Computed values

Crystal	Symmetry	Case	experimental value	Theory	Remark	Result
Au2GeS3	Cc	-	-	PBEsol	doubtful	minimum nearest-neighbour distance for Au 2.321 Å
3R-MoS2	-	-1% biaxial strain in the (0001) plane	-	HSE06@PBE	-	calculated Eg 1.26 eV
Al2AsSb	R3m	+0.8% biaxial strain in the (0001) plane	-	PBE	-	a 4.264 Å; c 20.69 Å; ρ 3.833 g cm⁻³; mean nearest-neighbor separation 2.549 Å; smallest first-neighbour distance of aluminum 2.489 Å; distance from Al to its farthest first-shell neighbor 2.691 Å
Si5C3	Pm	at 12 GPa	-	GFN1-xTB (tight binding)	-	volume 11.8 Å³/atom
HfPdNi2Ge2	P4mm	+2.4% shear strain between [100] and [001]	-	PBEsol	-	mean nearest-neighbor separation 2.447 Å; smallest first-neighbour distance of palladium 2.541 Å; distance from Pd to its farthest first-shell neighbor 2.892 Å
Ba2SmCu3O7	Pmmm	-3% biaxial strain in the (001) plane	unstrained Ba2SmCu3O7 (Pmmm): volume = 13.57 Å³/atom (diffraction)	PET-OMat-S (machine-learned potential)	-	volume 13.5 Å³/atom
TlNaO	P4/nmm	-	-	PBEsol	-	formation energy from the elements -0.63 eV per atom
matlockite-type BaFBr	P4/nmm	-	volume = 25.20 Å³/atom (diffraction)	PET-OMat-S+D3(BJ) (machine-learned potential)	-	volume 25.6 Å³/atom